{"compound": "rhombohedral Fe3GaO6", "space_group": "R3", "system": "Pb_Ga, 1 in 4", "method": "DFT (LDA)", "calculated largest energy gap near the Fermi level [eV]": 0.398, "calculated electronic gap between occupied and empty levels [eV]": 0.398}
{"compound": "hexagonal WMoS2Se2", "space_group": "P-6m2", "method": "DFT (LDA)", "calculated largest energy gap near the Fermi level [eV]": 0.564, "calculated electronic gap between occupied and empty levels [eV]": 0.564, "expt.": "WMoS2Se2 (alloy, P63/mmc): optical gap = 1.74 eV (nanostructure, UV-Vis absorbance)"}
{"compound": "sphalerite zinc telluride", "method": "DFT (PBE)", "calculated largest energy gap near the Fermi level [eV]": 1.074, "calculated electronic gap between occupied and empty levels [eV]": 1.074, "expt.": "band gap = 2.25 eV (sphalerite, at Γ)"}
{"compound": "trigonal Si (elemental silicon)", "space_group": "P-3m1", "system": "Si_i^{×}, 36-atom cell", "method": "HSEsol", "calculated largest energy gap near the Fermi level [eV]": 0.625, "calculated electronic gap between occupied and empty levels [eV]": 0.154, "net spin magnetisation per cell [μB]": 0.000, "largest atomic spin magnetic moment [μB]": 0.000, "expt.": "undoped Si (diamond, Fd-3m): band gap = 1.12 eV (300 K)"}
{"compound": "HfSiO4", "space_group": "F-43m", "method": "DFT (PBEsol)", "calculated largest energy gap near the Fermi level [eV]": 4.812, "calculated electronic gap between occupied and empty levels [eV]": 4.812, "expt.": "HfSiO4 (amorphous): band gap = 6.0 eV"}
{"compound": "rhombohedral ZnIn2GeO6", "space_group": "R-3", "method": "PBE0@PBE", "calculated largest energy gap near the Fermi level [eV]": 3.497, "calculated electronic gap between occupied and empty levels [eV]": 3.497}
{"compound": "tetragonal BInP2", "space_group": "P-4m2", "method": "mBJ", "calculated largest energy gap near the Fermi level [eV]": 0.874, "calculated electronic gap between occupied and empty levels [eV]": 0.874}
{"compound": "Ga2S2Te", "space_group": "I41md", "method": "DFT (PBEsol)", "calculated largest energy gap near the Fermi level [eV]": 1.977, "calculated electronic gap between occupied and empty levels [eV]": 1.977}
{"compound": "trigonal WMo3Se2Te6", "space_group": "P3m1", "method": "DFT (LDA)", "calculated largest energy gap near the Fermi level [eV]": 0.566, "calculated electronic gap between occupied and empty levels [eV]": 0.566}
{"compound": "monoclinic GaAl5P2As4", "space_group": "Cm", "method": "DFT (PBE)", "calculated largest energy gap near the Fermi level [eV]": 1.430, "calculated electronic gap between occupied and empty levels [eV]": 1.430}
{"compound": "monoclinic GeSi2N4", "space_group": "Cc", "system": "Ge_Si^{×} (site 2 of 2), 28-atom cell", "method": "LAK", "calculated largest energy gap near the Fermi level [eV]": 4.341, "calculated electronic gap between occupied and empty levels [eV]": 4.341}
{"compound": "half-Heusler ScNiSb", "space_group": "F-43m", "method": "B3LYP", "calculated largest energy gap near the Fermi level [eV]": 0.911, "calculated electronic gap between occupied and empty levels [eV]": 0.911, "expt.": "band gap = 0.38 eV (Arrhenius fit of resistivity)"}
{"compound": "wurtzite GaN", "space_group": "P63mc", "system": "P substituting for N, 1 in 18", "method": "HSE06@PBE", "calculated largest energy gap near the Fermi level [eV]": 2.670, "calculated electronic gap between occupied and empty levels [eV]": 2.670, "expt.": "undoped GaN (wurtzite, P63mc): band gap = 3.4 eV (optical)"}
{"compound": "monoclinic ordered MoS0.75Te1.25", "space_group": "Cm", "system": "As_S (site 3 of 3), 16.7% As", "method": "DFT (r2SCAN)", "calculated largest energy gap near the Fermi level [eV]": 0.384, "calculated electronic gap between occupied and empty levels [eV]": 0.000}
{"compound": "monoclinic LaGd3O6", "space_group": "Pm", "system": "v_Gd^{×} (site 2 of 3), 30-atom cell", "method": "PBEsol0", "remark": "doubtful", "calculated largest energy gap near the Fermi level [eV]": 3.769, "calculated electronic gap between occupied and empty levels [eV]": 1.001, "net spin magnetisation per cell [μB]": 53, "largest atomic spin magnetic moment [μB]": 6.860}
{"compound": "ferroelectric LiTaO3", "space_group": "R3c", "method": "hybrid DFT (HSE06)", "calculated largest energy gap near the Fermi level [eV]": 5.269, "calculated electronic gap between occupied and empty levels [eV]": 5.269, "expt.": "band gap = 4.7 eV"}
{"compound": "rhombohedral perovskite potassium metaniobate", "method": "vdW-DF-cx", "calculated largest energy gap near the Fermi level [eV]": 2.334, "calculated electronic gap between occupied and empty levels [eV]": 2.334}
{"compound": "cubic Ag3CuI4", "space_group": "P-43m", "system": "O_i^{×}, 32-atom cell", "method": "hybrid DFT (HSE06)", "calculated largest energy gap near the Fermi level [eV]": 2.310, "calculated electronic gap between occupied and empty levels [eV]": 2.310}
{"compound": "orthorhombic ordered Mg0.5Zn0.5O", "space_group": "Pmma", "system": "under +2% of biaxial strain in the (100) plane ({0001} on the underlying hexagonal axes)", "method": "DFT (PBEsol)", "calculated largest energy gap near the Fermi level [eV]": 1.326, "calculated electronic gap between occupied and empty levels [eV]": 1.326, "expt.": "Mg0.5Zn0.5O (alloy): band gap = 4.5 eV (film, metastable solid solution)"}
{"compound": "monoclinic WMo3S2Se6", "space_group": "Cm", "system": "v_Se^{×} (site 5 of 6), 24-atom cell", "method": "HSE06@PBE", "calculated largest energy gap near the Fermi level [eV]": 0.569, "calculated electronic gap between occupied and empty levels [eV]": 0.569}
{"compound": "triclinic InGa2AlSb4", "space_group": "P1", "system": "Ga_Al^{×}, 32-atom cell", "method": "mBJ", "calculated largest energy gap near the Fermi level [eV]": 0.515, "calculated electronic gap between occupied and empty levels [eV]": 0.515}
{"compound": "GeSi2", "space_group": "P3m1", "system": "In substituting for Ge (site 2 of 2), 1 in 8", "method": "HSEsol", "calculated largest energy gap near the Fermi level [eV]": 0.583, "calculated electronic gap between occupied and empty levels [eV]": 0.000}
{"compound": "monoclinic WTeS", "space_group": "C2/m", "method": "PBE+D3(BJ)", "calculated largest energy gap near the Fermi level [eV]": 0.711, "calculated electronic gap between occupied and empty levels [eV]": 0.711}
{"compound": "boron subarsenide (B6As)", "system": "Se_As, 1 in 4", "method": "HSEsol", "calculated largest energy gap near the Fermi level [eV]": 2.359, "calculated electronic gap between occupied and empty levels [eV]": 0.000, "expt.": "undoped B6As (R-3m): band gap = 3.2 eV"}
{"compound": "2H-carborundum", "space_group": "P6_3mc", "system": "C_Si^{×}, under -0.75% of biaxial strain in the (0001) plane, 36-atom cell", "method": "DFT (PBEsol)", "calculated largest energy gap near the Fermi level [eV]": 2.007, "calculated electronic gap between occupied and empty levels [eV]": 2.007, "expt.": "undoped SiC (2H, P63mc): band gap = 3.33 eV (indirect, exciton gap)"}
{"compound": "rhombohedral tetraboron carbide", "method": "DFT (PBEsol)", "calculated largest energy gap near the Fermi level [eV]": 1.456, "calculated electronic gap between occupied and empty levels [eV]": 1.456, "expt.": "band gap = 2.1 eV (rhombohedral, 298 K, listed as direct)"}
{"compound": "monoclinic BaSrTi2O6 (BST 50/50)", "space_group": "Cm", "method": "hybrid DFT (HSE06)", "calculated largest energy gap near the Fermi level [eV]": 3.436, "calculated electronic gap between occupied and empty levels [eV]": 3.436, "expt.": "Ba0.5Sr0.5TiO3 (alloy, Pm-3m): optical gap = 3.96 eV (film)"}
{"compound": "tetragonal ordered Sn0.2Si0.8C", "space_group": "I-4m2", "system": "Si_C^{×} (site 3 of 3), 50-atom cell", "method": "PBE+D3(BJ)", "calculated largest energy gap near the Fermi level [eV]": 0.567, "calculated electronic gap between occupied and empty levels [eV]": 0.567}
{"compound": "orthorhombic Li3BS3 (lithium orthothioborate)", "space_group": "Pnma", "system": "v_S^{×} (site 1 of 2), 28-atom cell", "method": "WC", "calculated largest energy gap near the Fermi level [eV]": 1.668, "calculated electronic gap between occupied and empty levels [eV]": 1.668}
{"compound": "MgZnSn2O6", "space_group": "R3", "method": "WC", "calculated largest energy gap near the Fermi level [eV]": 1.937, "calculated electronic gap between occupied and empty levels [eV]": 1.937}
{"compound": "monoclinic KFeCl4 (potassium tetrachloridoferrate(III))", "space_group": "P2_1/c", "system": "v_Cl^{×} (site 2 of 4), 24-atom cell", "method": "DFT (PBEsol)", "calculated largest energy gap near the Fermi level [eV]": 1.093, "calculated electronic gap between occupied and empty levels [eV]": 0.000}
{"compound": "trigonal ordered AlSe0.75S0.25", "space_group": "P3m1", "method": "HSEsol", "calculated largest energy gap near the Fermi level [eV]": 1.793, "calculated electronic gap between occupied and empty levels [eV]": 1.793}